Calculated properties

* MoGeSi (#107), (110) slab, 4.6 Å thick layer: PBEsol work function 4.23 eV
* wurtzite ZnO (P63mc), (10-10) surface, 11.2 Å film: PBEsol ionization energy 5.85 eV; vs experiment: ionisation energy 8 eV ((10-10) face)
* BaCaH$_4$Ge$_2$O$_8$ (#82): PBEsol energy of formation -1.93 eV/atom
* HfO2 (P-3m1), neutral Hf interstitial, 27-atom cell, O-rich: r2SCAN+rVV10 (remark: doubtful: it includes the strain energy of another functional's geometry) defect formation energy 11.51 eV
* CsCl-type MnV, (110) slab, 6.0 Å thick layer: PBEsol (remark: doubtful) work function 4.87 eV
* C40 tantalum disilicide, (11$\bar{2}$0) slab, 8.7 Å thick layer: PBEsol work function 4.23 eV; vs experiment: TaSi2 (P6222): work function 4.71 eV (298 K)
* Al3V3N8 (P-6), C substituting for N (next to 3 V), 12.5% C: PBEsol lattice constant a 8.142 Å, lattice constant c 3.071 Å, mean distance from the doped site to its 3 nearest neighbours 1.944 Å, change in volume per atom 1.521 %
* PbCdSeTe (#160), ε$_{biaxial}$ = -0.5%, strain plane (0001): PBE lattice constant a 4.331 Å, lattice constant c 21.46 Å
* carbon (#141), substitutional boron impurity, -1% (001) epitaxial strain, dopant fraction 1/32: PBE (remark: doubtful: it includes the strain energy of another functional's geometry) substitution energy 1.22 eV
* D022 zirconium trialuminide (#139), neutral aluminum vacancy (site 2 of 2), 36-site supercell, μ_Al at the Al-rich limit: MACE-MPA-0 (machine-learned potential) defect formation energy 2.08 eV
* SnZnSe$_2$ (#160), neutral tin vacancy, 28-atom supercell, elemental reference states: PET-OMAD-S+D3(BJ) (machine-learned potential) defect formation energy 1.84 eV
* Sn$_4$PbGeTe$_6$ (#12): LDA energy of mixing from Sn2GeTe3 and Sn2PbTe3 in the P-3m1 structure 6.680 meV/atom
* NaPt$_3$B (#191), neutral sodium vacancy (14-fold site), 30-atom supercell, elemental reference states: PET-OMat-S (machine-learned potential) defect formation energy 1.53 eV
* niobium pentoxide (#59), (010) slab, 19.3 Å thick layer: PBEsol ionization energy 5.80 eV; vs experiment: Nb2O5 (phase not stated): ionisation energy 7.79 eV
* epsilon-indium sulfide: PBEsol bulk modulus 80 GPa; vs experiment: In2S3 (I41/amd): bulk modulus 57 GPa (powder, 300 K, synchrotron X-ray diffraction in a diamond anvil cell)
* MgZnCdO$_3$ (#8): PBE (remark: doubtful: it includes the strain energy of another functional's geometry) energy of mixing from MgZn2O3 and MgCd2O3 in the Cm structure 2.362 meV/atom